Computed values

DFT-PBEsol gives Pb₂CdSSe₂ (space group Immm, no. 71) a calculated smallest direct gap of 0.864 eV.

Experiment gives ScN (Fm-3m) a band gap of 1.2 eV (rock salt, ARPES). DFT-HSE06 predicts that B1 ScN has a calculated band gap of 0.91 eV.

HSE06@PBE predicts that In2AlGaO6 (space group Cm) (+1.6% biaxial strain in the (001) plane) has a calculated smallest direct gap of 3.387 eV.

PET-OMat-S (machine-learned potential) predicts that Ag₅AuSn₂ (space group Pmm2, no. 25) has a formation energy of -0.05 eV/atom.

DFT-PBEsol predicts that ReTiMo2Te8 (space group Pmm2) (+3.38% shear strain between [100] and [010]) has a density of states within about 0.4 eV of the Fermi level of 0.584 states/eV per atom.

PET-OMat-S (machine-learned potential) predicts that a nanosheet of GeSe (remark: without LO-TO splitting) has a highest zone-center phonon frequency of 232 cm-1.

MACE-MPA-0 (machine-learned potential) predicts that PtNiGe (space group Amm2, no. 38) has a bulk modulus of 168 GPa.

Experiment gives RuSi (P213) at ambient pressure a band gap of 0.31 eV (activated resistivity). DFT-PBEsol predicts that FeSi-type RuSi (under 1.5 GPa pressure) has a calculated smallest direct gap of 0.319 eV.

DFT-r2SCAN gives LiBiSCl₂ (space group Cmcm, no. 63) (remark: doubtful: it includes the strain energy of another functional's geometry) a formation energy of -1.26 eV/atom.

DFT-HSE06 gives W₃MoSe₅Te₃ (space group P3m1, no. 156) a calculated smallest direct gap of 0.934 eV.

DFT-PBEsol gives Cs2ZnSeSO6 (space group R-3m) (-0.5% biaxial strain in the (0001) plane) a strain normal to the (0001) plane of 0.651 %.

DFT-PBEsol gives ZnGa6SiN8 (space group P-42m) (+3.6% shear strain between [110] and [001]) an energy relative to the unstrained cell of 6.716 meV/atom and a shear stress of 5.372 GPa.

DFT-PBE gives TiSi2O6 (space group C2) (remark: doubtful) a hole mass (harmonic mean over directions) of 2.646 m_e.

PET-OMAD-S (machine-learned potential) gives Si (space group Ia3̄, no. 206) (under biaxial strain of +2% in the (001) plane) a lowest optical phonon at the zone centre (negative if imaginary) of 124.5 cm⁻¹.

DFT (LDA) gives LiCo₃C (space group Pm3̄m, no. 221) (FM state) a density of states within about 0.2 eV of the Fermi level of 1.087 states/eV per atom, a spin polarisation near the Fermi level of -76.35 % and a largest spin moment on one atom of 0.689 μB.

DFT-PBEsol gives GaAlAs₂ (space group Pmc2₁, no. 26) (remark: doubtful) a mean electron effective mass of 0.09 m_e.

PET-OMat-S (machine-learned potential) gives InAlAsBi (space group Pmm2, no. 25) (with the lattice vectors of InAlAsSb) a shear modulus (Hill average) of 21.65 GPa, a Young's modulus (Hill average) of 57.40 GPa, a Poisson's ratio (Hill average) of 0.326, a longitudinal speed of sound in a polycrystal of 3.751 km/s, a transverse speed of sound in a polycrystal of 1.907 km/s and an elastic Debye temperature of 205.5 K.

SevenNet-l3i5+D3(BJ) (machine-learned potential) predicts that CdZn₄Te₅ (space group R3m, no. 160) has a formation energy of -0.39 eV/atom.

DFT-PBEsol predicts that LiNa₃O₂ (space group R3̄m, no. 166) has a volume of 18.2 Å³/atom.

BLYP predicts that BaHgF2Cl2 (space group R-3m) has a volume of 28.8 Å³/atom.

Experiment gives unstrained MnP (Pnma) a saturation moment per atom of 0.645 μB (0 K). DFT-PBE gives B31 MnP (-1.5% [010] uniaxial strain) a net magnetic moment of 0.67 μB/atom.

MACE-MPA-0 (machine-learned potential) predicts that InGaNAs (space group Pm) has a lowest optical phonon at the zone centre (negative if imaginary) of 42.17 cm⁻¹.

DFT-PBEsol predicts that Ba₃B₂As₄ (space group P2₁2₁2₁, no. 19) (under 6 GPa pressure) has a volume of 25.4 Å³/atom.

rVV10 gives NbWTa2S3Te3Se2 (space group P3m1) (-3% biaxial strain in the (0001) plane) a lattice constant a of 3.392 Å, a lattice constant c of 26.71 Å, a density of 7.959 g/cm³, a mean distance to the nearest neighbour of 2.601 Å, a shortest distance from W to its first shell of neighbours of 2.573 Å and a longest distance from W to its first shell of neighbours of 2.747 Å.